NO₃Sr₂Ta in Immm, No. 71; r2SCAN meta-GGA (remark: has imaginary modes; without LO-TO splitting); highest optical phonon frequency at Γ: 628 cm⁻¹
BaCuBSe3 in C2/m; r2SCAN+rVV10 (remark: has imaginary modes; without LO-TO splitting); highest optical phonon frequency at Γ: 747 cm⁻¹
Ca₃P₄Si₂ in P2₁/c, No. 14; r2SCAN meta-GGA (remark: without LO-TO splitting); highest optical phonon frequency at Γ: 517 cm⁻¹
InSbSe₃ in Pnma, No. 62; r2SCAN+rVV10 (remark: without LO-TO splitting); highest optical phonon frequency at Γ: 223 cm⁻¹
silver aluminium telluride in Pmn2₁, No. 31; r2SCAN+rVV10 (remark: without LO-TO splitting); highest optical phonon frequency at Γ: 364 cm⁻¹
ZrRhP in Pnma; r2SCAN meta-GGA (remark: without LO-TO splitting); highest optical phonon frequency at Γ: 363 cm⁻¹
AsTe in P1̄, No. 2; r2SCAN+rVV10 (remark: without LO-TO splitting); highest optical phonon frequency at Γ: 242 cm⁻¹
S₄SeSr₅ in C2/m, No. 12; r2SCAN+rVV10 (remark: without LO-TO splitting); highest optical phonon frequency at Γ: 245 cm⁻¹
NaNbSeS in P63mc; r2SCAN meta-GGA (remark: without LO-TO splitting); highest optical phonon frequency at Γ: 390 cm⁻¹
Na₂O₆SnTe in P3̄1c, No. 163; r2SCAN meta-GGA (remark: without LO-TO splitting); highest optical phonon frequency at Γ: 676 cm⁻¹
K₃Se₄Ta in Pnma, No. 62; r2SCAN+rVV10 (remark: without LO-TO splitting); highest optical phonon frequency at Γ: 298 cm⁻¹
AgCdAlTe3 in Cm; r2SCAN+rVV10 (remark: without LO-TO splitting); highest optical phonon frequency at Γ: 332 cm⁻¹
F₅GaZr in P2₁/c, No. 14; r2SCAN meta-GGA (remark: without LO-TO splitting); highest optical phonon frequency at Γ: 616 cm⁻¹
dysprosium oxyfluoride in R3̄m, No. 166; r2SCAN meta-GGA (remark: without LO-TO splitting); highest optical phonon frequency at Γ: 490 cm⁻¹
AuLa₄LiO₈ in Cmmm, No. 65; r2SCAN meta-GGA (remark: without LO-TO splitting); highest optical phonon frequency at Γ: 612 cm⁻¹
GeInLaS₄ in P2₁, No. 4; r2SCAN+rVV10 (remark: without LO-TO splitting); highest optical phonon frequency at Γ: 404 cm⁻¹
BaS3 in P21212; r2SCAN+rVV10 (remark: without LO-TO splitting); highest optical phonon frequency at Γ: 461 cm⁻¹
zinc-blende CdTe in F-43m; r2SCAN+rVV10 (remark: without LO-TO splitting); highest optical phonon frequency at Γ: 140 cm⁻¹ [experiment: highest zone-centre phonon 141 cm⁻¹ (Raman scattering)]
IrIn3 in Pnma; r2SCAN meta-GGA (remark: without LO-TO splitting); highest optical phonon frequency at Γ: 200 cm⁻¹
Fe2AsP3 in Pm; r2SCAN meta-GGA (remark: without LO-TO splitting); highest optical phonon frequency at Γ: 472 cm⁻¹
AlB₂Li₃O₆ in P1̄, No. 2; r2SCAN meta-GGA (remark: without LO-TO splitting); highest optical phonon frequency at Γ: 1428 cm⁻¹
Ca₁₀O₂₄P₆S in P3̄, No. 147; r2SCAN meta-GGA (remark: without LO-TO splitting); highest optical phonon frequency at Γ: 1132 cm⁻¹
AgPS3 in P42/mnm; r2SCAN+rVV10 (remark: has imaginary modes; without LO-TO splitting); highest optical phonon frequency at Γ: 584 cm⁻¹
ferrous bromide in C2/m, No. 12; r2SCAN+U+rVV10 (remark: without LO-TO splitting); highest optical phonon frequency at Γ: 220 cm⁻¹